First-principles data

formula & space group & system & experiment & functional & calculated VBM–CBM gap [eV] \\
\hline
InGa3P3As & R3m & - & - & GW (G0W0@r²SCAN) & 1.2 \\
SrCrO$_{4}$ (strontium chromate) & I4$_{1}$/amd & - & SrCrO4 (P21/c): band gap = 2.44 eV (powder, UV-visible diffuse reflectance) & B3LYP & 4.0 \\
MoNi$_{2}$ & P6/mmm & - & - & HISS & 0.0 \\
Fr2CsK3Br6 & C2/m & - & - & TASK & 7.3 \\
Zn$_{4}$AsPN$_{6}$ & Cm & biaxially strained by +2% in the (010) plane & - & MVS & 2.5 \\
LiThNS & R$\bar{3}$m & keeping the LiThNSe lattice & - & HSEsol+SOC & 2.6 \\
ScZr2MgN & P4/mmm & - & - & HSE06 & 0.0 \\
InGa3Al3N7 & R3m & - & - & HSE06 & 2.1 \\
TaNbMn & Imma & - & - & HSE06 & 0.0 \\
moissanite-6H (silicon carbide) & - & biaxially strained by +2.4% in the (0001) plane & unstrained SiC (6H, P63mc): band gap = 3.0 eV (300 K) & HSE06 & 2.8 \\
VNb$_{2}$ & Cmmm & - & - & HSE06 & 0.0 \\
AuCuGa$_{2}$Te$_{4}$ & I$\bar{4}$2m & - & - & HISS & 0.7 \\
LiAlSn2O6 & R3 & - & - & HSE06 & 4.3 \\
Cs$_{2}$MgI$_{3}$Cl & Immm & - & - & HLE17 & 3.8 \\
CdPbSnS$_{3}$ & Pmn2$_{1}$ & - & - & HSE06 & 1.3 \\
Na2Ga2OSe3 & C2 & - & - & mTASK & 3.7 \\
MgHfPtZn & F$\bar{4}$3m & biaxially strained by +0.75% in the (001) plane & - & HSE12s & 0.0 \\
CuGeF$_{6}$ & P$\bar{1}$ & - & - & r²SCAN-L & 0.9 \\
Ni$_{2}$AuSi & P4/mmm & keeping the Ni$_{2}$AuGa lattice & - & SCAN & 0.0 \\
Cd$_{6}$SnO$_{8}$ & Fm$\bar{3}$m & - & - & HSE06 & 1.4 \\
LiNO3 & R-3c, #167 & - & - & DD-RSH-CAM & 8.9 \\
ordered Ti$_{3}$Ni$_{2}$In$_{0.5}$Ga$_{0.5}$ & I4/mmm & - & - & LDA & 0.0 \\
Ca$_{3}$Sr$_{3}$As$_{4}$P$_{2}$ & P$\bar{6}$2m & keeping the Ba$_{3}$Sr$_{3}$As$_{4}$P$_{2}$ lattice & - & HISS & 0.6 \\
FrAu$_{2}$CuSe$_{2}$ & C2/m & keeping the FrAu$_{2}$CuS$_{2}$ lattice & - & HSE06 & 2.0 \\
VCrNbC$_{3}$ & C2 & - & - & r2SCAN & 0.0 \\
L12 FePd$_{3}$ & - & at 5 gigapascals & FePd3 (Pm-3m) at ambient pressure: band gap = 0 eV (a metal, no gap) & HSE06 & 0.0 \\
LaBrI$_{2}$ & Cmcm & biaxially strained by -3% in the (010) plane & - & HSE06+D3 & 3.0 \\
AuCu2VSe4 & P-42m & - & - & TM & 0.6 \\
Te$_{3}$SeO$_{8}$ & Pm & - & - & DD-r²SCANH & 5.5 \\
Sc$_{6}$InN$_{7}$ & Immm & - & - & HISS & 2.0 \\
Sr$_{2}$PtO$_{4}$ & Imma & - & - & HSE12 & 3.1 \\
Rb2LiSbCl6 & Fm-3m, No. 225 & - & - & CAM-B3LYP & 6.5 \\